Computed values

DFT (r2SCAN) gives the 119Sn Mössbauer spectrum of Sn2Pt4LaCa in P-6m2, #187 a δ(Sn) relative to CaSnO3 or SnO2 of 1.57 mm/s, a quadrupolar splitting for Sn of -1.17 mm/s, an electric field gradient (EFG) Vzz at tin nuclei of 14.1 ×10²¹ V/m² and a tin electric field gradient (EFG) asymmetry parameter of 0.00.
DFT (r2SCAN) predicts that GaHf5 in Cmmm, #65 has a number of electrons in occupied 5d states per Hf atom of 3.0, a DOS-weighted average of E − EF over occupied Hf 5d states of -1.68 eV, a number of electrons in occupied 4s states per Ga atom of 1.1, a DOS-weighted average of E − EF over occupied Ga 4s states of -6.96 eV, a number of electrons in occupied 4p states per Ga atom of 2.5 and a DOS-weighted average of E − EF over occupied Ga 4p states of -2.64 eV.
hybrid DFT (HSE06) predicts that Cu3CaSr2O6 in P4/mmm, #123 has a highest Cu on-site moment magnitude within atom-centered spheres of 0.57 μB.
DFT (r2SCAN) predicts that BiTi3N in Cmcm, #63 has a 450 nm reflectance of 48 %, a 550 nm reflectance of 47 %, a 633 nm reflectance of 50 % and a 650 nm reflectance of 50 %.
DFT (r2SCAN) predicts that La2Au4Zn3Al in P-4m2 has an interband contribution to ε2 at 0.5 eV of 103, an interband contribution to ε2 at 0.75 eV of 66, an interband contribution to ε2 at 1 eV of 43, an interband contribution to ε2 at 1.25 eV of 25, an interband contribution to ε2 at 1.5 eV of 22 and an interband contribution to ε2 at 2 eV of 13.
DFT (r2SCAN) gives SnPd8Fe2 in C2/m, #12 a mean Bader charge on iron atoms of 0.81 e, a mean Bader charge on palladium atoms of -0.31 e and a mean Bader charge on tin atoms of 0.83 e.
DFT (r2SCAN) predicts that PtAu2Sn3 in R-3c has a number of electrons in occupied 5p states per Sn atom of 2.6 and a DOS-weighted average of E − EF over occupied Sn 5p states of -3.58 eV.
DFT (r2SCAN) predicts that Al2PtV in P4/mmm, #123 has a calculated E_gap of 0.00 eV.
r2SCAN+rVV10 shifted to the HSE06 gap predicts that AmICl in Pnma, #62 has an index of refraction along a at a wavelength of 589 nm of 2.42, an index of refraction along b at a wavelength of 589 nm of 2.47 and a nc(589 nm) of 2.37.
In experiments on Zn4RbAs3 (P4/mmm), the band gap is 0.58 eV (polycrystal, Arrhenius fit of intrinsic resistivity above 595 K). hybrid DFT (HSE06) gives Zn4RbAs3 in P4/mmm, #123 a calculated E_gap of 0.69 eV.
r2SCAN+rVV10 predicts that Cs4Cl3F in Cmmm, #65 has an electron DOS effective mass of 0.42 m₀, a conduction band effective density of states Nc at room temperature of 6.8e+18 cm^-3, an energy difference between the first and second conduction bands of 0.17 eV, an effective mass of holes of 10 m₀, a mh* (DOS) of 11 m₀ and an effective density of states in the valence band at room temperature of 9e+20 cm^-3.
DFT (r2SCAN) predicts that NbTiB3 in Cmcm, #63 has an interband contribution to ε2 at 3 eV of 17 and an interband contribution to ε2 at 5 eV of 11.
DFT (r2SCAN) gives Pd2MoTi3 in Cmmm, #65 an unscreened free-electron (Drude) plasma energy of 3.52 eV, a smallest principal Drude plasma energy ħω_p of 3.31 eV, a lowest plasmon energy ħω_pl of 12.07 eV, a percentage of solar radiation absorbed by an opaque slab of 40 %, a VLT (10 nm film) of 15 % and a hyperbolic bandwidth of 0.00 eV.
r2SCAN+U gives MoBaSbO6 in P312, #149 a NN Mo–O separation of 1.98 angstrom, a NN Sb–O separation of 1.99 angstrom and a NN Ba–O separation of 2.75 angstrom.
DFT (r2SCAN) gives ordered Zn3In0.25Ga1.75 in R-3m, #166 a mean Zn Bader volume of 16.0 Å³, a mean In Bader volume of 23.2 Å³ and a mean Ga Bader volume of 17.9 Å³.
r2SCAN+rVV10 gives C9H7NaO7 in P-1, #2 a mean Na Bader volume of 8.4 Å³, a mean H Bader volume of 3.4 Å³, a mean C Bader volume of 8.3 Å³ and a mean O Bader volume of 17.1 Å³.
DFT (r2SCAN) gives NiPd9Sn2 in P4/mmm a site-resolved magnetic moment (Ni) of 1.28 μB.
DFT (r2SCAN) predicts that MnZn4Se5 in Cm, #8 has an average spin moment per Mn atom including induced moments of 4.94 μB.
DFT (r2SCAN) gives Ga3Ir in Imm2, #44 a wavelength of the reflectance dip of 400 nm and a reflectivity at the bottom of the spectral dip of 51 %.
DFT (r2SCAN) predicts that ZnRuZr2 in P4/mmm, #123 has a mean Bader charge on zirconium atoms of 1.39 e, a mean Bader charge on ruthenium atoms of -1.70 e and a mean Bader charge on zinc atoms of -1.08 e.
r2SCAN+U gives Ti13O22 in P-1, #2 a me* (18° from [111]) of 28 m₀, a me* at 18° from the (010) plane normal of 34 m₀ and a me* (13° from [10−1]) of 47 m₀.
DFT (r2SCAN) predicts that Ti5Zn3 in P4/mmm has a N_3d(EF) of Ti in states/(eV·Ti atom) of 0.92 and a N_3d(EF) of Zn in states/(eV·Zn atom) of 0.016.
r2SCAN+U gives MnO5S in C2/c, #15 a NN S–O separation of 1.48 angstrom and a NN Mn–O separation of 1.78 angstrom.
DFT (r2SCAN) gives TaCa2N3 in Cmc2_1, #36 a me*[001] of 0.88 m₀, a me* along a of 1.4 m₀ and a b-axis electron effective mass of 3.0 m₀.